DFT results

According to r2SCAN+D3(BJ), trigonal F2GeN2Sr2 (P-3m1, trigonal) (remark: without LO-TO splitting) has a maximum zone-center phonon frequency (no LO-TO splitting) of 1019 cm⁻¹.
At the r²SCAN level, monoclinic B3Ca5FO9 (Cm, monoclinic) (at 8 GPa) shows a d_max from F to its first coordination shell of 2.356 Å and a change in cell volume of -6.935 %.
At the r²SCAN level, cubic AlCdRh2 (Fm-3m, cubic) (remark: without LO-TO splitting) shows a maximum zone-center phonon frequency (no LO-TO splitting) of 251 cm⁻¹.
At the HSE06 level, tetragonal Hg3MgS4 (I-42m, tetragonal) shows a softest optical mode frequency at q = 0 (negative if unstable) of 32.08 cm⁻¹.
According to PET-MAD-S 1.6 (machine-learned potential), trigonal Hg4Se5TeZn2 (P3m1, trigonal) (+3% biaxial strain in the (10-10) plane, other dimensions held) has a softest optical mode frequency at q = 0 (negative if unstable) of 18.42 cm⁻¹.
According to HSE06, fluorite-type platinum dialuminide (-3.6% uniaxial strain along [001]) has a cell volume per atom of 17.0 Å³/atom. In the lab, unstrained PtAl2 (Fm-3m) shows a volume of 17.20 Å³/atom (diffraction).
At the r²SCAN level, trigonal Al4YZn (P-3m1, trigonal) shows a density of electronic states g(E) within roughly 0.4 eV on either side of the Fermi level of 0.436 states/eV per atom.
According to rVV10, monoclinic Br5I3V4 (Cm, monoclinic) (remark: not the ground state; doubtful) has a CBM effective mass of 1.84 m₀.
According to PBEsol, pyrochlore lutetium hafnate has a total (electronic + ionic) dielectric constant of 57.5.
According to PBEsol+DMFT, orthorhombic HfO8Ru2Ti (Cmmm, orthorhombic) has a largest persistent d-electron local moment in the paramagnet of 1.550 Bohr magnetons and a largest instantaneous d-shell moment m_inst of 1.994 Bohr magnetons.
According to LDA, tetragonal Ni2Si2Zr (I4/mmm, tetragonal) (at 2.5 GPa) has a density of electronic states g(E) within roughly 0.2 eV on either side of the Fermi level of 0.563 states/eV per atom.
According to MACE-MPA-0 (machine-learned potential), hexagonal Rh3Ta (P63/mmc, hexagonal) has an E_form of -0.57 eV/atom.
At the PBEsol level, orthorhombic CsPSSe2 (Immm, orthorhombic) (-0.8% uniaxial strain along [100]) shows a softest optical mode frequency at q = 0 (negative if unstable) of 27.36 cm⁻¹.
At the r²SCAN level, Mo3WO12 (Cm) (+2.4% biaxial strain in the (001) plane, other dimensions held) shows an average nearest-neighbor distance of 1.758 Å, a min. Mo–1NN distance of 1.737 Å and a d_max from Mo to its first coordination shell of 1.777 Å.
According to r²SCAN, monoclinic AsBiLa4PSb (P2/m, monoclinic) has a density of electronic states g(E) within roughly 0.2 eV on either side of the Fermi level of 0.086 states/eV per atom.
According to PET-OMat-S (machine-learned potential), BaCuInSn (R3m) has a softest optical mode frequency at q = 0 (negative if unstable) of 72.43 cm⁻¹.
At the r²SCAN level, orthorhombic AuW (Cmme, orthorhombic) (on the lattice of NbAu) shows an average nearest-neighbor distance of 2.836 Å and an average distance from the W site to its 12 nearest neighbors of 2.906 Å.
According to r²SCAN, BaLaF5 (C2/c) (remark: without LO-TO splitting) has a maximum zone-center phonon frequency (no LO-TO splitting) of 419 cm⁻¹.
At the HISS level, tetragonal GeO8SiZr2 (I-4m2, tetragonal) shows a computed bandgap of 7.53 eV.
At the r²SCAN level, hexagonal AsGa3Sb2 (P63mc, hexagonal) (remark: without LO-TO splitting) shows a maximum zone-center phonon frequency (no LO-TO splitting) of 251 cm⁻¹.
At the r²SCAN level, orthorhombic gold diantimonide (Pnnm, orthorhombic) shows a density of electronic states g(E) within roughly 0.4 eV on either side of the Fermi level of 0.403 states/eV per atom and a largest normal-mode wavenumber at the simulation cell's Brillouin-zone center of 163.4 cm⁻¹.
According to rMS-RPBEl, Mg2SiGeSe6 (R3) has a cell volume per atom of 22.4 Å³/atom.
At the r²SCAN level, orthorhombic Cu2MgZn3 (Cmmm, orthorhombic) shows a cell volume per atom of 14.7 Å³/atom.
According to PBEsol, orthorhombic PdRb2Se2 (Immm, orthorhombic) has a direction-averaged optical dielectric constant of 6.453 and a static refractive index n(0) averaged over directions of 2.540.
According to PBEsol, BePbZn2S4 (I-42m) has a computed bandgap of 0.96 eV.
According to PET-OMat-S (machine-learned potential), Heusler MnCo2Ti (Fm-3m) (remark: without LO-TO splitting) has a maximum zone-center phonon frequency (no LO-TO splitting) of 253 cm⁻¹.
At the PBEsol level, WC-type molybdenum monocarbide shows a cell volume per atom of 10.2 Å³/atom.
According to r²SCAN, orthorhombic Bi2Sr2Zn (Cmc21, orthorhombic) has a cell volume per atom of 34.1 Å³/atom.
According to HISS, cubic GeOs (P213, cubic) has a softest optical mode frequency at q = 0 (negative if unstable) of 115.7 cm⁻¹.
According to LDA, orthorhombic Mo3Nb2Ti (Cmm2, orthorhombic) (+2.4% biaxial strain in the (100) plane) has a computed bandgap of 0.00 eV.
According to r2SCAN+D3(BJ), hexagonal AuSiSr (P63/mmc, hexagonal) has a density of electronic states g(E) within roughly 0.2 eV on either side of the Fermi level of 0.627 states/eV per atom.
According to PBEsol, cubic Cd3MgO4 (P-43m, cubic) (-1.5% uniaxial strain along [110]) has an E_strained − E_unstrained of 0.668 meV/atom and an applied uniaxial stress (σ > 0 for tension) of -0.960 GPa.